DFT results

MACE-MPA-0 (machine-learned potential) predicts that TaWTi6C8 [P2/m, No. 10] has a volume of 10.3 Å3/atom. DFT-r2SCAN predicts that Ba3ZrTi2O9 [Pmm2, No. 25] (at 6 GPa) (remark: doubtful) has a directionally averaged hole effective mass (harmonic mean) of 1.300 mₑ. In the lab, Sc2O3 (Ia-3) shows a band gap of 6.0 eV (approximate). DFT-PBEsol gives cubic Sc2O3 [Ia-3, No. 206] a calculated lowest direct bandgap of 3.868 eV. DFT-PBEsol gives NaAlTe2 [I4/mcm] (-1.5% biaxial strain in the (001) plane, other dimensions held) a CBM effective mass of 0.28 mₑ. DFT-r2SCAN gives O3-NaCrO2 [R-3m, No. 166] (-3% uniaxial strain along [1-100]) (remark: not the ground state) a max. atomic spin moment ms of 2.878 μ_B. PW91+SOC gives rock-salt BaTe [Fm-3m] (-4.5% uniaxial strain along [111], other dimensions held) a calculated band gap of 1.14 eV. DFT (LDA) gives Mo2PtNi [Pmmm] an electronic DOS in a window of about ±0.2 eV centered on the Fermi energy of 0.799 states/eV per atom and a Fermi velocity averaged over the Fermi surface of 3.648 10⁵ m/s. DFT-PBEsol gives elpasolite Na2LiAlH6 a directionally averaged hole effective mass (harmonic mean) of 0.597 mₑ. PET-OMat-S (machine-learned potential) gives Hg3Zn5Te8 [P3m1, No. 156] a polycrystalline shear modulus in the Voigt-Reuss-Hill approximation of 17.54 GPa, a Hill Young's modulus EH of 45.62 GPa, a C11 of 61.21 GPa, a C12 of 29.01 GPa, a C13 of 21.79 GPa and a C33 of 76.12 GPa. In the lab, Mg2TiO4 (Fd-3m) shows a refractive index of 1.959 (cubic, at 589 nm). DFT-PBE predicts that normal spinel Mg2TiO4 [Fd-3m] has a lowest optical phonon frequency at Γ (imaginary shown as negative) of 195.7 1/cm, an orientationally averaged electronic relative permittivity εr,∞ of 3.748, a direction-averaged n(0) of 1.936 and a birefringence n∥ − n⊥ relative to the optic axis of 0.000. GLLB-SC predicts that Ge2SiN4 [P21/m] has a directionally averaged hole effective mass (harmonic mean) of 1.736 mₑ. DFT-HSE06 predicts that TiSn3S4Se4 [Cm, No. 8] (+1.5% uniaxial strain along [100]) has a calculated lowest direct bandgap of 0.823 eV. PET-OMat-S (machine-learned potential) predicts that W5Ge3 [P6_3/mcm, No. 193] has a bulk modulus B of 216 GPa. DFT-r2SCAN predicts that Tl2Cd2CuO6 [I4/mmm, No. 139] has an electronic DOS in a window of about ±0.4 eV centered on the Fermi energy of 0.113 states/eV per atom. In the lab, InAs (P63mc) shows a highest zone-centre phonon of 217.2 cm⁻¹ (nanostructure, 78 K, Raman scattering). PET-OMAD-S (machine-learned potential) gives wurtzite InAs [P63mc] (remark: without LO-TO splitting) a highest phonon wavenumber at q = 0 (without LO–TO splitting) of 209 1/cm. PET-MAD-S 1.6 (machine-learned potential) gives GaAl [P-3m1] (+2.4% biaxial strain in the (0001) plane) a strain energy Es of 4.139 meV per atom and a ⟨σ∥⟩ (tension positive) of 1.560 GPa. DFT-PBEsol gives HfTi3Si3Ge [Pm, No. 6] a distance from hafnium to the closest atom in its first coordination shell of 2.604 Å and a d_max from Hf to its first coordination shell of 2.909 Å. SevenNet-0 (machine-learned potential) predicts that CoCu3Al8 [C2] (remark: without LO-TO splitting) has a highest phonon wavenumber at q = 0 (without LO–TO splitting) of 288 1/cm. DFT (LDA) gives Zr4As5P3 [Pm, No. 6] (+1.5% shear strain between [010] and [100]) a mean distance to the closest neighbouring atom of 2.629 Å, a distance from arsenic to the closest atom in its first coordination shell of 2.457 Å and a d_max from As to its first coordination shell of 2.968 Å. SevenNet-0 (machine-learned potential) gives La2TiScO6 [P4/mmm, No. 123] a volume of 12.9 Å3/atom. r2SCAN+D3(BJ) gives NbOCl3 [P4_2/mnm, No. 136] (at 1.5 GPa) a directionally averaged hole effective mass (harmonic mean) of 1.499 mₑ. SevenNet-l3i5 (machine-learned potential) gives PbHfO2F2 [R3m, No. 160] a polycrystalline shear modulus in the Voigt-Reuss-Hill approximation of 38.68 GPa, a Hill Young's modulus EH of 102.6 GPa, a C11 of 150.2 GPa, a C12 of 88.14 GPa, a C13 of 65.67 GPa and a C33 of 146.7 GPa. DFT (LDA) gives Al6PAs5 [Pm, No. 6] (-3% biaxial strain in the (001) plane) a directionally averaged hole effective mass (harmonic mean) of 0.259 mₑ. PET-OMat-S (machine-learned potential) predicts that Cu3Al [Pmmn] (+1% biaxial strain in the (010) plane) has a volume of 12.5 Å3/atom.